Computed values

* AgCd₂CCl [Imma], ordered, space group Cm: optB88-vdW (remark: doubtful: it includes the strain energy of another functional's geometry) formation energy 0.21 eV per atom
* Na4HgVO5 [Cmcm]: r²SCAN magnetic moment 0.00 μB per atom
* Ca₂TiMoO₆ [P4/mmm]: r²SCAN density of states at the Fermi level 0.229 states/eV per atom
* AlB₂P₃ [Cmc2₁], at a pressure of 16 GPa: r²SCAN volume 12.8 Å³ per atom
* SiSn [Pmma], under biaxial strain of -1.6% in the (001) plane: GGA-PBEsol energy relative to the unstrained cell 4.883 meV/atom, mean in-plane stress, positive in tension -1.766 GPa
* Mg₂CdWTe₆ [Imm2]: GGA-PBEsol volume 36.3 Å³ per atom
* Hf₂Zr₂AuCu [C2/m], under biaxial strain of -4.5% in the (010) plane: PET-OMat-S (machine-learned potential) energy relative to the unstrained cell 44.74 meV/atom, mean in-plane stress, positive in tension -7.657 GPa
* ZnGaAlO₄ [R3m], +1.12% shear, axes [11-20] and [1-100]: LDA energy relative to the unstrained cell 0.189 meV/atom, shear stress 0.533 GPa
* Mg3ZnO4 [Pm-3m]: PBE+U volume 9.8 Å³ per atom
* shandite-type Pd₃Pb₂S₂: SevenNet-0 (machine-learned potential) volume 21.6 Å³ per atom
* RhCo2Ni [Pmm2]: LDA magnetic moment 1.17 μB per atom
* InGaAl₂N₄ [P-42m], under uniaxial strain of -0.8% in the [001] direction: LDA hole mass (harmonic mean over directions) 0.492 m_e
* Rb2N2O3Se2S [Pm], +1.6% biaxial strain in the (001) plane: MACE-MPA-0+D3(BJ) (machine-learned potential) energy relative to the unstrained cell 0.935 meV/atom, mean in-plane stress, positive in tension 0.381 GPa
* MoSi2-type Hf₂Cu [I4/mmm]: r²SCAN computed band gap 0.00 eV
* δ′-NbN: SCAN formation energy -1.34 eV per atom; vs measured: NbN (phase not stated): formation enthalpy -59 kcal/mol (298 K)
* MgGd₂Al₃ [P6₃/mmc]: PBE+U largest spin moment on one atom 7.070 μB
* MnI₂ [C2/m]: r2SCAN+rVV10 bulk modulus 20 GPa
* Cd₃In₂O₆ [R3m]: MACE-MPA-0 (machine-learned potential) elastic constant C44 23.72 GPa
* MoSeTe [P-6m2], -2.25% biaxial strain in the (0001) plane: PBE+D3(BJ) volume 21.1 Å³ per atom
* NbC [P-6m2]: GGA-PBE density 7.495 g/cm³, mean distance to the nearest neighbour 2.276 Å, lattice constant a 3.054 Å, lattice constant c 2.878 Å, mean distance from the C site to its 6 nearest neighbours 2.276 Å; vs measured: NbC (Fm-3m): density 7.788 g/cm³
* ZnTe [F-43m], +2.4% biaxial strain in the (001) plane: PBE0@PBE computed band gap 2.66 eV; vs measured: unstrained ZnTe (F-43m): band gap 2.26 eV (bulk)
* InAlAsBi [Pmm2], -3% biaxial strain in the (100) plane: RPBE energy relative to the unstrained cell 16.25 meV/atom, mean in-plane stress, positive in tension -2.643 GPa
* Cu₂GaAlO₄ [C2/m], biaxially strained by -1.5% in the (001) plane, cell otherwise fixed: PBE+D3(BJ) computed band gap 1.35 eV; vs measured: unstrained CuAl0.5Ga0.5O2 (alloy, R-3m): band gap 2.84 eV (optical absorption)
* TaNbP₂ [Imm2]: LDA bulk modulus 218 GPa
* MnRu₃ [P4/mmm]: r²SCAN (remark: doubtful) magnetic moment 0.00 μB per atom
* Co₅Ag₆Au [P3m1], in the Co₅Ag₆Cu lattice: GGA-PBE mean distance to the nearest neighbour 2.614 Å, mean distance from the Au site to its 12 nearest neighbours 2.857 Å
* La₂LuTaO₇ [Cmmm]: HSE computed band gap 4.44 eV
* paraelectric LiNbO3 [R-3c], +3% biaxial strain in the (0001) plane: LDA computed smallest direct gap 2.555 eV; vs measured: unstrained LiNbO3 (R3c): smallest direct gap 4.12 eV (optical absorption)
* YGaN₂ [P3m1]: LDA bulk modulus 138 GPa
* NiAs-type CrTe: HSE magnetic moment 2.00 μB per atom; vs measured: saturation moment per atom 1.2 μB
* MgO [P4/mmm]: rev-vdW-DF2 computed band gap 1.82 eV; vs measured: MgO (Fm-3m): band gap 7.8 eV
* Zr₂VRu₃Si₃ [Amm2], biaxially strained by +2% in the (001) plane, cell otherwise fixed: BLYP computed band gap 0.00 eV